First-principles data

Task: estimate the SCAN result for Re3Ir in #221 (+1% biaxial strain parallel to (001)).
Answer: volume 14.2 Å³ per atom

Task: estimate the PET-OMAD-S (machine-learned potential) result for Ag4Al3 in #107 (+1.2% biaxial strain parallel to (001)).
Answer: volume 16.4 Å³ per atom

Task: estimate the rSCAN result for MoPt3 in Pm-3m.
Answer: volume 15.4 Å³ per atom

Q: What does PET-MAD-S 1.6 (machine-learned potential) give for CuWS4 in P2/c (at 4 GPa)?
A: The volume is 17.2 Å³ per atom.

In the lab, C2H8N2 (P21/c) at ambient pressure shows a volume of 6.70 Å³/atom (296 K, diffraction).
Q: What does r²SCAN+D4 give for C2H8N2 in #14 (4 GPa)?
A: The volume is 5.8 Å³ per atom.

Measurements on HgS (F-43m) find a volume of 25.05 Å³/atom (diffraction).
Task: estimate the MACE-MPA-0 (machine-learned potential) result for rock-salt mercury sulfide in #225.
Answer: volume 21.9 Å³ per atom

Q: What does DFT-r2SCAN give for Ti2Co3NiAl10 in Amm2 (+0.8% uniaxial strain along [010])?
A: The volume is 13.6 Å³ per atom.

Task: estimate the DFT-PBEsol result for Sc4NiPt3Cu4Sn4 in #215 (+2% biaxial strain parallel to (001)).
Answer: volume 16.4 Å³ per atom

Q: What does DFT-PBEsol give for Pd2GeSi in #26?
A: The volume is 15.2 Å³ per atom.

Q: What does DFT-r2SCAN give for Y2AuMg in #225?
A: The volume is 24.7 Å³ per atom.

Task: estimate the PET-OMat-S (machine-learned potential) result for MgZrPdZn in #216.
Answer: volume 17.6 Å³ per atom

Q: What does TM give for BeAs2 in #15 (12 GPa)?
A: The volume is 16.5 Å³ per atom.

Q: What does SevenNet-0 (machine-learned potential) give for Cs2NaNbOF5 in #107?
A: The volume is 18.2 Å³ per atom.

Task: estimate the DFT-PBEsol result for WNi7 in #187 ([1-100] axis strained uniaxially by +3%).
Answer: volume 11.1 Å³ per atom

Task: estimate the PET-MAD-S 1.6 (machine-learned potential) result for Sn9Si2C in #156 ([1-100] axis strained uniaxially by -1.6%).
Answer: volume 29.1 Å³ per atom

Task: estimate the DFT (LDA) result for InScAl2N4 in #156.
Answer: volume 12.3 Å³ per atom

In experiments on Bi2Se2Te (R-3m), the volume is 29.43 Å³/atom (diffraction).
Q: What does DFT-r2SCAN give for Bi2Se2Te in #139?
A: The volume is 30.7 Å³ per atom.

Task: estimate the DFT-HSE06 result for Ni3AgInBi in #187.
Answer: volume 16.1 Å³ per atom

Task: estimate the PET-OMat-S (machine-learned potential) result for Zr2MnZn in P4/mmm.
Answer: volume 17.4 Å³ per atom

Q: What does MACE-MPA-0 (machine-learned potential) give for Hf6Zn7 in #166?
A: The volume is 17.6 Å³ per atom.

Q: What does PET-OMat-S (machine-learned potential) give for CoPtSi in #129 ([001] axis strained uniaxially by -2.25%)?
A: The volume is 12.8 Å³ per atom.

Task: estimate the DFT-PBEsol result for Pd2PtFe5 in #65.
Answer: volume 12.9 Å³ per atom

Task: estimate the HSEsol result for PtPdAgGa in #99.
Answer: volume 14.9 Å³ per atom

Task: estimate the DFT (LDA) result for Pt2CoAl4 in P4/mmm.
Answer: volume 14.4 Å³ per atom